DFT-PBEsol predicts that O substituting for N (next to 3 Hf and 3 Nb) in HfTaNb2N4 [P3m1] (1 in 16) has a unit-cell parameter a of 2.982 Å, a lattice parameter c of 11.06 Å, an average distance from the impurity site to the 6 nearest atoms of 2.240 Å and a ΔV_atom/V_atom of 0.167 %.
DFT-PBE gives a Hg-for-Al substitution (3-fold site) in trigonal Al₂NP [P3m1] (substitution level 1/18) a unit-cell parameter a of 3.491 Å, a lattice parameter c of 5.883 Å, an average distance from the impurity site to the 3 nearest atoms of 2.481 Å and a ΔV_atom/V_atom of 1.819 %.
DFT-PBEsol gives a Cu-for-Zn substitution (site 2 of 2) in orthorhombic CdZn₃O₄ [Amm2] (with 16.7% copper) a unit-cell parameter a of 3.273 Å, a lattice parameter b of 7.819 Å, a lattice parameter c of 8.335 Å, an average distance from the impurity site to the 4 nearest atoms of 1.996 Å and a ΔV_atom/V_atom of -0.296 %.
DFT-r2SCAN gives orthorhombic HfSn₃O₈ [C222] a unit-cell parameter a of 5.637 Å, a lattice parameter b of 10.39 Å and a lattice parameter c of 5.636 Å.
DFT-PBEsol gives tetragonal CaFe₂P₂ [I4/mmm] a unit-cell parameter a of 3.787 Å, a lattice parameter c of 9.639 Å, a density of 5.135 g/cm^3, a mean NN distance of 2.342 Å and a minimum nearest-neighbour distance of 2.180 Å. Measurements on CaFe2P2 (I4/mmm) find a = 3.855, c = 9.985 Å.
DFT-PBE predicts that rhombohedral TiCoNiSi₃ [R3m] (-1% biaxial strain in the (0001) plane, indexed on the ordered cell) has a unit-cell parameter a of 3.802 Å and a lattice parameter c of 19.71 Å.
DFT-PBEsol gives a W-for-Mo substitution (site 2 of 2) in orthorhombic TiMo₂RuN₂ [Imm2] (with 25% tungsten) a unit-cell parameter a of 4.185 Å, a lattice parameter b of 4.179 Å, a lattice parameter c of 7.935 Å, an average distance from the impurity site to the 3 nearest atoms of 2.095 Å and a ΔV_atom/V_atom of 0.221 %.
DFT-PBE predicts that monoclinic GaAlGeO₅ [Pc] has a unit-cell parameter a of 5.825 Å, a lattice parameter b of 8.140 Å, a lattice parameter c of 10.12 Å and a lattice parameter β (conventional cell) of 125.2 deg.
PBE+D3(BJ) gives a Mo-for-Nb substitution in hexagonal SbNbS₄ [P6̄m2] (substitution level 1/4) a unit-cell parameter a of 3.400 Å, a lattice parameter c of 12.04 Å, an average distance from the impurity site to the 6 nearest atoms of 2.450 Å and a ΔV_atom/V_atom of -0.355 %.
DFT-PBE predicts that orthorhombic NbPt₂Al₃ [Pmc2₁] has a unit-cell parameter a of 4.156 Å, a lattice parameter b of 8.293 Å, a lattice parameter c of 5.455 Å, a density of 9.962 g/cm^3, a mean NN distance of 2.578 Å and a minimum nearest-neighbour distance of 2.495 Å.
DFT-PBEsol gives TaP [I41md] a unit-cell parameter a of 3.313 Å, a lattice parameter c of 11.30 Å, a density of 11.35 g/cm^3, a mean NN distance of 2.514 Å and a P–neighbour distance averaged over the 6 closest atoms of 2.519 Å. Experiment gives it a = 3.319, c = 11.341 Å (NbAs type) and a density of 10.9 g/cm³ (NbAs type).
DFT-PBEsol predicts that trigonal HgZnSe₂ [P3m1] has a unit-cell parameter a of 4.145 Å, a lattice parameter c of 6.878 Å, a density of 6.880 g/cm^3, a mean NN distance of 2.503 Å and a Se–neighbour distance averaged over the 4 closest atoms of 2.556 Å.